Simulation summary

- Nb$_4$Rh (I4/m): PBEsol (remark: without LO-TO splitting) highest zone-center phonon 254 cm⁻¹
- rock-salt CaO, (110) plane strained biaxially by +1%: r2SCAN (remark: without LO-TO splitting) highest zone-center phonon 288 cm⁻¹; vs experiment: unstrained CaO (Fm-3m): highest zone-centre phonon = 295 cm⁻¹ (infrared dielectric response)
- ZrRuFePb (F$\bar{4}$3m), in the unit cell of ZrRuFeSn: PBEsol (remark: without LO-TO splitting) highest zone-center phonon 224 cm⁻¹
- BaPd$_2$Al (Pmmn): PET-OMat-S (machine-learned potential) (remark: without LO-TO splitting) highest zone-center phonon 284 cm⁻¹
- KAcPH (P4/nmm): SevenNet-0 (machine-learned potential) (remark: without LO-TO splitting) highest zone-center phonon 923 cm⁻¹
- Cd5S4Se (R3m), at 8 GPa: HSE06 (remark: without LO-TO splitting) highest zone-center phonon 339 cm⁻¹
- ordered Hf$_{0.5}$Zr$_{0.5}$Co$_2$ (F$\bar{4}$3m): r2SCAN (remark: without LO-TO splitting) highest zone-center phonon 313 cm⁻¹
- Ba3SrO4 (Pm-3m): PBEsol (remark: without LO-TO splitting) highest zone-center phonon 218 cm⁻¹
- HOF (P212121), at 4 GPa: MACE-MPA-0+D3(BJ) (machine-learned potential) (remark: doubtful: it relaxed to a cell whose proportions differ from the given one's by over 8%; without LO-TO splitting) highest zone-center phonon 2896 cm⁻¹
- ZnNbF6 (P312), +2.4% biaxial strain in the (0001) plane: PBEsol (remark: without LO-TO splitting) highest zone-center phonon 593 cm⁻¹
- CaMo$_2$O$_4$ (I4$_1$/amd), under uniaxial strain of +1.2% in the [100] direction: HSE06 (remark: without LO-TO splitting) highest zone-center phonon 598 cm⁻¹
- PtAg$_5$ (Cmmm): PET-OMat-S (machine-learned potential) (remark: without LO-TO splitting) highest zone-center phonon 166 cm⁻¹
- InS (Pnnm), (010) in-plane biaxial strain of -4.5%, no out-of-plane cell relaxation: PBEsol (remark: without LO-TO splitting) highest zone-center phonon 319 cm⁻¹; vs experiment: unstrained InS (Pnnm): highest zone-centre phonon = 317.6 cm⁻¹ (single crystal, 300 K, Raman scattering)
- ordered In$_{0.75}$Al$_{0.25}$Sb (Pm): PBEsol (remark: without LO-TO splitting) highest zone-center phonon 295 cm⁻¹
- AlInSbBi (Pmm2), (010) in-plane biaxial strain of -2.4%, no out-of-plane cell relaxation: PBEsol (remark: without LO-TO splitting) highest zone-center phonon 306 cm⁻¹
- hexagonal GeO$_2$, uniaxially strained by +1.6% along [1$\bar{1}$00], zero transverse strain: PBEsol (remark: without LO-TO splitting) highest zone-center phonon 905 cm⁻¹; vs experiment: unstrained GeO2 (P3121): highest zone-centre phonon = 960 cm⁻¹ (Raman)